According to r²SCAN+D3(BJ), rutile germanium dioxide (+4.5% shear strain between [001] and [110]) (remark: without LO-TO splitting) has a highest zone-center phonon frequency of 866 cm⁻¹. Measurements on unstrained GeO2 (rutile-type, P42/mnm) find a highest zone-centre phonon of 873 cm⁻¹ (300 K, micro-Raman spectroscopy).
At the GGA-PBEsol level, Ta2WTi2 (space group #107) shows a formation energy of 0.06 eV per atom.
According to PET-OMAD-S (machine-learned potential), PbBr2 (lead bromide) (space group #225) has a lowest optical phonon at the zone centre (negative if imaginary) of 50.22 cm⁻¹.
At the GGA-PBEsol level, Zn2InGa3O8 (space group #166) shows a calculated smallest direct gap of 2.027 eV.
According to HSE12+SOC, Cs3F2Br (space group #164) (-1.5% biaxial strain in the (10-10) plane) has a calculated band gap of 5.71 eV.
At the r²SCAN level, Au3VTe4 (space group #215) (remark: doubtful) shows a mean electron effective mass of 1.43 electron masses.
According to BLYP, AgTaS3 (space group #63) has a calculated band gap of 0.00 eV.
According to PET-OMAD-S (machine-learned potential), L11 PtCu (space group R-3m) (+4.5% biaxial strain in the (11-20) plane, other dimensions held) has a lowest optical phonon at the zone centre (negative if imaginary) of 83.80 cm⁻¹.
According to PBEsol+D3(BJ), alpha-oxygen (space group #12) (at 1.5 GPa) has a volume of 14.6 Å³ per atom.
According to GGA-PBEsol, Sc2BiAsO6 (space group #160) has a formation energy of -2.39 eV per atom.
According to GGA-PBEsol, Ba2In2O5 (barium indate) (space group #123) has a formation energy of -2.08 eV per atom.
At the r²SCAN level, Pt6SnPb5 (space group R32) (-2.25% biaxial strain in the (0001) plane) shows a lattice constant a of 7.263 Å, a lattice constant c of 16.81 Å, a density of 15.09 g/cm³, a mean distance to the nearest neighbour of 2.746 Å, a shortest distance from Pb to its first shell of neighbours of 2.758 Å and a longest distance from Pb to its first shell of neighbours of 2.865 Å.